Calculated properties

formula & symmetry & system & experimental value & theory & remark & result \\
\hline
W2Ta2Se5Te3 & P3m1, no. 156 & -1.5% (0001) biaxial strain & - & PBE+D3(BJ) & - & volume 21.6 Å³ per atom \\
Al5In & C2/m, no. 12 & uniaxial strain ∥ [001]: +4.5% & - & GGA-PBEsol & - & density of states within about 0.2 eV of the Fermi level 0.415 states/eV per atom; energy relative to the unstrained cell 2.716 meV/atom; uniaxial stress, positive in tension 1.743 GPa \\
Cu2Pt2Co3 & I4/mmm, no. 139 & - & - & PET-OMat-S (machine-learned potential) & - & volume 12.6 Å³ per atom \\
B2NAs & P-4m2, no. 115 & - & - & r²SCAN & - & theoretical band gap 0.15 eV \\
NbTiCrN3 & P3m1, no. 156 & -3% (0001) biaxial strain & - & GGA-PBE & - & lattice constant a 2.939 Å; lattice constant c 15.12 Å; density 6.893 g/cm³; mean distance to the nearest neighbour 2.095 Å; shortest distance from Cr to its first shell of neighbours 2.041 Å; longest distance from Cr to its first shell of neighbours 2.069 Å \\
NbHfBaKO6 & F-43m, no. 216 & - & - & MACE-MPA-0 (machine-learned potential) & - & longitudinal speed of sound in a polycrystal 6.769 km/s; transverse speed of sound in a polycrystal 3.919 km/s; elastic Debye temperature 535.5 K \\
HfZr3S8 & P-4m2 & - & - & MACE-MPA-0 (machine-learned potential) & - & lowest optical phonon at the zone centre (negative if imaginary) -35.96 cm⁻¹ \\
HgZn2S3 & P3m1 & -0.5% biaxial strain in the (0001) plane & - & PET-MAD-S 1.6 (machine-learned potential) & - & energy relative to the unstrained cell 0.377 meV/atom; mean in-plane stress, positive in tension -0.575 GPa \\
Sn4Mn6YGe2 & P6/mmm, no. 191 & - & - & GGA-PBE & - & volume 16.5 Å³ per atom \\
ordered Hf0.6Ti0.4N & R-3m, no. 166 & uniaxial strain ∥ [0001]: +1% & - & GGA-PBEsol & - & volume 10.6 Å³ per atom \\
matlockite-type SrFBr & P4/nmm, no. 129 & - & - & HSE & - & theoretical band gap 6.30 eV \\
alpha-germanium telluride & R3m, no. 160 & +1.5% (0001) biaxial strain & unstrained GeTe (R3m): optical gap = 0.5 eV & GGA-PBEsol & - & theoretical band gap 0.46 eV \\
ordered NiGe0.5Si0.5 & Pmc21, no. 26 & uniaxial strain ∥ [100]: -1.2% & - & RPBE & - & density of states at the Fermi level 0.297 states/eV per atom \\
NbCrN2 & P-6m2, no. 187 & (10-11)-layered antiferromagnetic order & - & GGA-PBEsol & - & theoretical band gap 0.00 eV \\
CoPdGe & P4/nmm & - & - & AM05 & - & volume 13.2 Å³ per atom \\
InAl4P5 & R3m & - & - & GGA-PBE & - & elastic constant C13 40.11 GPa; elastic constant C33 153.9 GPa; elastic constant C44 37.79 GPa; Poisson's ratio (Hill average) 0.265; Vickers hardness (empirical estimate) 6.507 GPa; longitudinal speed of sound in a polycrystal 6.861 km/s \\
V2ZnNiO7 & C2, no. 5 & - & - & r²SCAN & - & theoretical gap between filled and empty bands at the mesh's k-points, which can be wider than the band gap (0 if under 0.1 eV) 1.76 eV \\
Hg2Cd & I4/mmm & - & - & GGA-PBEsol & doubtful & mean Fermi velocity 11.00 10⁵ m/s \\
Sc2Y3BN6 & Cm, no. 8 & - & - & r²SCAN & - & mean electron mass 0.48 electron masses \\
ordered Ga0.2Al0.8As & Cm, no. 8 & -3% [001] uniaxial strain, lateral dimensions fixed & - & GGA-PBEsol & doubtful & mean electron mass 0.31 electron masses \\
Zr2BaCaO6 & Amm2, no. 38 & - & - & DFT-LDA & doubtful & hole mass (harmonic mean over directions) 2.286 m_e \\
Bi6TeSe5 & P3m1, no. 156 & -0.5% (0001) biaxial strain & - & PBE+D3 & - & volume 30.7 Å³ per atom \\
ordered Zr0.25Ti0.75Si2 & C222, no. 21 & - & - & GGA-PBEsol & - & volume 14.5 Å³ per atom \\
Sn2RbKI6 & P4/mmm, no. 123 & - & - & PBE+D3(BJ) & without LO-TO splitting & top optical phonon 121 cm⁻¹ \\
AuCoMg & Amm2, no. 38 & at p = 5 GPa & - & GGA-PBE & - & net moment 0.47 μB per atom \\
Zn6S2Se3Te & P3m1, no. 156 & +3% [0001]/[1-100] shear strain & - & PBE+D3(BJ)+U & - & hole mass (harmonic mean over directions) 0.320 m_e \\
In3Ag5O4 & C2/m & at 3 GPa & - & PET-OMat-S (machine-learned potential) & - & volume 18.9 Å³ per atom \\
PbSn2La & P4/mmm, no. 123 & - & - & GGA-PBEsol & doubtful & mean Fermi velocity 5.448 10⁵ m/s \\
NiMnCsF5 & C2/c, no. 15 & - & - & PBE+U & - & volume 16.2 Å³ per atom \\
AlB2-type hafnium diboride & - & +2.4% (0001) biaxial strain & unstrained HfB2 (P6/mmm): volume = 9.90 Å³/atom (diffraction) & r²SCAN & - & volume 10.2 Å³ per atom \\
AlB3N4 & Imm2, no. 44 & - & - & GFN1-xTB (tight binding) & doubtful: it relaxed to a cell whose proportions differ from the given one's by over 8% & lowest optical phonon at the zone centre (negative if imaginary) -324.6 cm⁻¹ \\
Mn3CoNi8 & P4/mmm & +1.12% shear strain between [001] and [100] & - & DFT-LDA & - & net moment 0.94 μB per atom \\